Simulation summary

## trigonal TiNb3Rh6Al2 in P-3m1
PET-OMat-S (machine-learned potential) results
remark: without LO-TO splitting
highest zone-center phonon: 332 cm⁻¹

## NaTl2Bi in Fm-3m
PBE results
remark: doubtful: differences from other cells or methods may come from unequal k-meshes, smearings or other settings; without LO-TO splitting
highest zone-center phonon: 105 cm⁻¹

## rock-salt InN in Fm-3m, -0.75% uniaxial strain along [001]
r2SCAN results
remark: without LO-TO splitting
highest zone-center phonon: 313 cm⁻¹
expt.: InN (F-43m): highest zone-centre phonon 457 cm⁻¹ (film, Raman scattering)

## orthorhombic KBiHf2O6 in Amm2
MACE-MPA-0+D3(BJ) (machine-learned potential) results
remark: without LO-TO splitting
highest zone-center phonon: 769 cm⁻¹

## trigonal InGaAlSb3 in P3m1
SevenNet-l3i5 (machine-learned potential) results
remark: without LO-TO splitting
highest zone-center phonon: 261 cm⁻¹

## B20 CoSi in P213
RPBE results
remark: without LO-TO splitting
highest zone-center phonon: 420 cm⁻¹
expt.: highest zone-centre phonon 423.4 cm⁻¹ (B20 cubic, single crystal, 40 K, inelastic neutron scattering)

## 2H-SiC, -1% strain applied along the [11-20] axis
SevenNet-l3i5 (machine-learned potential) results
remark: without LO-TO splitting
highest zone-center phonon: 790 cm⁻¹
expt.: unstrained SiC (3-layer polytype, F-43m): highest zone-centre phonon 795 cm⁻¹ (Raman)

## rock-salt BaS in Fm-3m, +1.5% biaxial strain in the (001) plane
PBEsol results
remark: without LO-TO splitting
highest zone-center phonon: 158 cm⁻¹
expt.: unstrained BaS (Fm-3m): highest zone-centre phonon 150 cm⁻¹ (infrared reflection TO mode)

## ZrSi7C8 in P3m1
GFN1-xTB (tight binding) results
remark: without LO-TO splitting
highest zone-center phonon: 837 cm⁻¹

## tetragonal ordered Ba0.5Sr0.5NbO3 in P4/mmm
MACE-MPA-0 (machine-learned potential) results
remark: without LO-TO splitting
highest zone-center phonon: 557 cm⁻¹

## alpha-MgH2 in P42/mnm
PBEsol+D3(BJ)-ATM results
remark: without LO-TO splitting
highest zone-center phonon: 1516 cm⁻¹

## BaO in P4/nmm
PET-MAD-S 1.6+D3(BJ) (machine-learned potential) results
remark: without LO-TO splitting
highest zone-center phonon: 304 cm⁻¹
expt.: BaO (Fm-3m): highest zone-centre phonon 146 cm⁻¹ (infrared TO mode)

## orthorhombic KScTi2O6 in Pmm2
PBEsol results
remark: without LO-TO splitting
highest zone-center phonon: 771 cm⁻¹

## AcN in P63mc
r2SCAN results
remark: without LO-TO splitting
highest zone-center phonon: 390 cm⁻¹

## cubic Na3OCl in Pm-3m, +1% biaxial strain parallel to (111)
PBEsol results
remark: without LO-TO splitting
highest zone-center phonon: 400 cm⁻¹

## orthorhombic MoAg in Cmmm, +2.4% axial strain along [100] at fixed cross-section
MACE-MPA-0 (machine-learned potential) results
remark: without LO-TO splitting
highest zone-center phonon: 162 cm⁻¹

## hexagonal CuGaO2 in P6_3/mmc, cell parameters taken from CuInO2
PET-OMAD-S (machine-learned potential) results
remark: without LO-TO splitting
highest zone-center phonon: 586 cm⁻¹
expt.: unstrained CuGaO2 (rhombohedral delafossite, R-3m): highest zone-centre phonon 729 cm⁻¹ (Raman spectroscopy)

## trigonal ordered Mg0.5Cd0.5Se0.75Te0.25 in P3m1
SevenNet-0+D3(BJ) (machine-learned potential) results
remark: without LO-TO splitting
highest zone-center phonon: 299 cm⁻¹

## monoclinic ordered Ge0.75Si0.25 in C2/m
r2SCAN results
remark: without LO-TO splitting
highest zone-center phonon: 458 cm⁻¹

## rhombohedral ordered Ba0.5Ca0.5TiO3 in R3m
MACE-MPA-0 (machine-learned potential) results
remark: without LO-TO splitting
highest zone-center phonon: 799 cm⁻¹

## t-Te, +1% biaxial strain parallel to (0001)
PBE+D3(BJ) results
remark: without LO-TO splitting
highest zone-center phonon: 128 cm⁻¹
expt.: unstrained Te (P3221): highest zone-centre phonon 141 cm⁻¹ (Raman at room temperature)

## trigonal NaBiSeTe in P3m1
PET-OMat-S (machine-learned potential) results
remark: without LO-TO splitting
highest zone-center phonon: 194 cm⁻¹

## CdBiO2Cl in Cmcm
PET-MAD-S 1.6 (machine-learned potential) results
remark: without LO-TO splitting
highest zone-center phonon: 572 cm⁻¹

## zinc-blende Si0.5Ge0.5 in F-43m, +3.6% biaxial strain parallel to (110)
GFN1-xTB (tight binding) results
remark: without LO-TO splitting
highest zone-center phonon: 315 cm⁻¹
expt.: Si0.5Ge0.5 (diamond-type random alloy, Fd-3m): highest zone-centre phonon 490 cm⁻¹ (film, 300 K, Raman scattering)